Calculations on tetragonal BaGe2P2 [No. 139] with PW91 yield a volume per atom of 24.4 Å3/atom. Measurements on BaGe2P2 (P42mc) find a volume of 24.66 Å³/atom (diffraction).